Simulation summary

1. NaAgCuAuS$_{2}$ (space group Fddd, No. 70): r2SCAN calculated E$_{g}$ 1.34 eV
2. CoGaGeO$_{5}$ (space group P2$_{1}$/c, No. 14): r2SCAN+U calculated E$_{g}$ 2.52 eV
3. CaNiScO4 (space group P2/c): HSE06 calculated E$_{g}$ 3.12 eV
4. Ag$_{6}$O(SeO$_{4}$)$_{2}$ (space group Fm-3m, No. 225), spin polarisation off: HSE06 calculated E$_{g}$ 1.29 eV
5. ZrTa2O6 (space group P21/c): HSE06 calculated E$_{g}$ 1.23 eV
6. Ba$_{2}$OsC$_{2}$ (space group Pnnm, No. 58): r2SCAN calculated E$_{g}$ 0.00 eV
7. RuVO$_{5}$ (space group C2/c, No. 15): r2SCAN+rVV10 calculated E$_{g}$ 0.58 eV
8. Ga$_{8}$O$_{5}$(BO$_{4}$)(BO$_{3}$)$_{3}$ (space group Cm, No. 8): HSE06 calculated E$_{g}$ 4.87 eV; vs measured: Ga8O5(BO4)(BO3)3 (C2/m): band gap = 4.46 eV (powder, hydrothermal synthesis)
9. Pt$_{4}$Si (space group P6$_{3}$/mmc, No. 194): r2SCAN calculated E$_{g}$ 0.00 eV
10. ZrOSe (space group Pnma): HSE06 calculated E$_{g}$ 2.48 eV
11. Ag$_{2}$ZnSnS$_{3}$ (space group Ama2, No. 40): r2SCAN+rVV10 calculated E$_{g}$ 0.83 eV
12. NaTiVN$_{3}$ (space group Pc, No. 7): r2SCAN calculated E$_{g}$ 0.89 eV
13. MnFeF$_{6}$ (space group P2$_{1}$/c, No. 14): r2SCAN+U calculated E$_{g}$ 1.62 eV
14. Na$_{2}$NiCoO$_{4}$ (space group P2/c, No. 13): r2SCAN calculated E$_{g}$ 0.48 eV
15. spinel magnesium scandium selenide (space group Fd-3m, No. 227): HSE06 calculated E$_{g}$ 2.02 eV; vs measured: band gap = 2.3 eV (powder, optical absorption)
16. Pd$_{2}$PtHg$_{5}$Te (space group P-4m2, No. 115): HSE06 calculated E$_{g}$ 0.00 eV
17. Ni2TiS4 (space group Imma): r2SCAN calculated E$_{g}$ 0.00 eV
18. VWSn$_{2}$ (space group C2/m, No. 12): r2SCAN calculated E$_{g}$ 0.00 eV
19. BaHgSnTe4 (space group I222): r2SCAN+rVV10 calculated E$_{g}$ 0.32 eV
20. Be$_{4}$BP (space group I-4, No. 82): HSE06 calculated E$_{g}$ 0.00 eV
21. copper cobaltite (space group I4$_{1}$/amd, No. 141): r2SCAN+U calculated E$_{g}$ 1.30 eV; vs measured: CuCo2O4 (spinel, Fd-3m): optical gap = 1.38 eV (powder, direct transition, 32 nm crystallites, diffuse reflectance)
22. CsIn$_{2}$ (space group Pm-3m, No. 221): r2SCAN calculated E$_{g}$ 0.00 eV
23. K$_{3}$FeMo$_{2}$O$_{9}$ (space group Cmcm, No. 63): HSE06 calculated E$_{g}$ 3.22 eV
24. K$_{4}$Cr$_{4}$Te$_{7}$Se (space group R3m, No. 160): HSE06 calculated E$_{g}$ 0.48 eV
25. LiSi$_{2}$N$_{3}$ (space group Cc, No. 9): HSE06 calculated E$_{g}$ 5.94 eV; vs measured: LiSi2N3 (Cmc21): optical gap = 6.4 eV (the energy of exciton creation, at an unstated temperature, by diffuse reflectance)
26. BaAu$_{2}$SiS$_{4}$ (space group I222, No. 23): HSE06 calculated E$_{g}$ 1.84 eV
27. Mn$_{2}$SBr$_{2}$ (space group R3m, No. 160): r2SCAN+rVV10 calculated E$_{g}$ 2.02 eV
28. magnesium difluoride (space group Pa-3, No. 205): r2SCAN0 calculated E$_{g}$ 10.95 eV; vs measured: MgF2 (P42/mnm): band gap = 12.2 eV
29. BiSc$_{2}$F$_{3}$ (space group Cmcm, No. 63): r2SCAN+rVV10 calculated E$_{g}$ 0.00 eV
30. Cu2SiO4 (space group I-42d): r2SCAN+U calculated E$_{g}$ 1.60 eV
31. Na$_{4}$NbO$_{5}$ (space group P-1, No. 2): HSE06 calculated E$_{g}$ 2.38 eV
32. Y2Co2Se5 (space group P-4m2): r2SCAN+rVV10 calculated E$_{g}$ 0.00 eV